Simulation summary

| compound | symmetry | lab value | theory | remark | result |
|---|---|---|---|---|---|
| B11 TiAg | P4/nmm | formation enthalpy -3.199 kJ/mol (powder, direct synthesis calorimetry) | vdW-DF | doubtful: it includes the strain energy of another functional's geometry | heat of formation -0.03 eV per atom |
| GeV2S4Se2 | P-3m1 | - | vdW-DF2 | - | theoretical band gap 0.00 eV |